Calculated properties

r²SCAN gives MgAu$_{2}$Sn$_{3}$Bi$_{3}$ in R3m a V/N of 28 Å³ per atom. HSE06 predicts that Ag$_{3}$Mg$_{2}$F$_{7}$ in I4/mmm has a calculated E$_{g}$^dir of 4.00 eV. r2SCAN with spin-orbit coupling gives Cs$_{2}$Pt$_{3}$S$_{4}$ in P6$_{3}$/mmc a r2SCAN spin splitting at the valence band maximum of 0.000 meV, a valence-band-edge Rashba constant calculated with r²SCAN of 0.00 eV Å, a r2SCAN spin splitting at the conduction band minimum of 0.000 meV, a r²SCAN conduction-band-edge Rashba constant of 0.00 eV Å and a valley splitting Δ$_{v}$ of the valence band edge at the r²SCAN level of 0.000 meV. r²SCAN gives BaRu$_{2}$O$_{6}$ in P$\bar{3}$1m a ΔE$_{f}$ of -1.7 eV per atom. PBE gives AgAuCl4 in I4/mcm a ΔE$_{f}$ of -0.4 eV per atom. r²SCAN gives Y$_{2}$RhTl$_{8}$ in P4/mmm a calculated energy gap of 0.0 eV. r²SCAN predicts that Os$_{2}$MnSb in Fm$\bar{3}$m has a shear modulus of 109 GPa and a Young's modulus (Y) of 283 GPa. r²SCAN gives BaBe$_{3}$O$_{4}$ in P$\bar{6}$2c a V/N of 11 Å³ per atom. r2SCAN linear response predicts that K$_{2}$CoPdF$_{6}$ in P4/m has a magnon band width W$_{mag}$ (linear-response method) of 245 meV, a θ$_{CW}$ (linear response) of -467 K and a spin-wave speed c from linear-response exchange parameters of 42.7 km/s. r²SCAN gives CuMnO$_{3}$ in Cmc2$_{1}$ a largest site-resolved magnetic moment of 2.46 Bohr magnetons, a spontaneous magnetization of 0.00 T and a ferromagnetic stabilization energy relative to the lowest competing magnetic order of -38 meV per magnetic atom. HSE06 predicts that PdI2Br in C2/m has a calculated E$_{g}$^dir of 0.55 eV. HSE06 gives NaLiSiF$_{6}$ in P321 a calculated energy gap of 10.3 eV. r²SCAN predicts that PtRh$_{2}$O$_{5}$ in C2/c has a V/N of 11 Å³ per atom. r²SCAN predicts that V$_{3}$O$_{5}$ in Cmcm has a calculated density of 4.38 g cm⁻³, an energy relative to competing phases of 20 meV atom⁻¹, a cohesive energy of 6.17 eV per atom and a D(E$_{F}$) of 0.21 per eV per atom. As measured, V3O5 (P2/c) has a density of 4.73 g/cm³. r2SCAN+U predicts that Cs$_{5}$Co$_{3}$O$_{8}$ in I$\bar{4}$ has a ΔE$_{f}$ of -1.3 eV per atom. r²SCAN gives K$_{2}$PbF$_{6}$ in P$\bar{3}$m1 a magnetization M of 0.0 μB per atom. r²SCAN predicts that monoclinic ZnB2O4 in Pc, No. 7 has a calculated E$_{g}$^dir of 5.69 eV. r2SCAN+rVV10 predicts that RbAu2Br7 in C2 has a ΔE$_{f}$ of -0.5 eV per atom. HSE06 gives LiF in P6$_{3}$/mmc a V/N of 8 Å³ per atom. Experimentally, LiF (Fm-3m) has a volume of 8.17 Å³/atom (diffraction). RPBE against the same mixture gives ZrCuSi$_{2}$ in P4/nmm (compare: mixture) an E$_{RPBE}$(compound) − E$_{RPBE}$(competing-phase mixture) of 16 meV atom⁻¹. PBEsol predicts that RbBaLuF6 in P-6 has a ΔE$_{f}$ of -3.7 eV per atom. r²SCAN predicts that BeAs$_{2}$ in I4$_{1}$/amd has a ΔE$_{f}$ of -0.2 eV per atom. r²SCAN gives MnFe7N in I-4m2 a magnetization M of 2.4 μB per atom. PBE+D3 predicts that N$_{2}$S$_{6}$O$_{3}$ in P1 has a calculated E$_{g}$^dir of 1.02 eV. r2SCAN+U predicts that SrCa$_{3}$MnO$_{5}$ in R3m has a magnetization M of 0.0 μB per atom. HSE06 gives NaCu$_{4}$GaO$_{4}$ in I4$_{1}$/a a calculated E$_{g}$^dir of 2.90 eV. r²SCAN gives Ca$_{4}$VO$_{5}$ in R$\bar{3}$m a calculated density of 3.77 g cm⁻³, an energy relative to competing phases of 30 meV atom⁻¹ and a cohesive energy of 5.72 eV per atom. HSE06 predicts that ordered Hf$_{0.4}$Zr$_{0.6}$O$_{2}$ in Imm2 has a calculated energy gap of 5.6 eV. r²SCAN gives CuMnO(SO4) in C2/m a magnetization M of 0.5 μB per atom. r2SCAN+rVV10 predicts that Pd$_{2}$SiS$_{4}$ in P4/nmm has a V/N of 22 Å³ per atom. HSE06 predicts that Al(CO$_{3}$)(OH)·H$_{2}$O in Pc has a V/N of 9 Å³ per atom. r²SCAN predicts that beta-PdBi has a calculated density of 12.21 g cm⁻³, an energy relative to competing phases of 42 meV atom⁻¹, a cohesive energy of 3.45 eV per atom and a D(E$_{F}$) of 0.41 per eV per atom. Experiment gives PdBi (sobolevskite, P63/mmc) a density of 11.88 g/cm³ (X-ray density).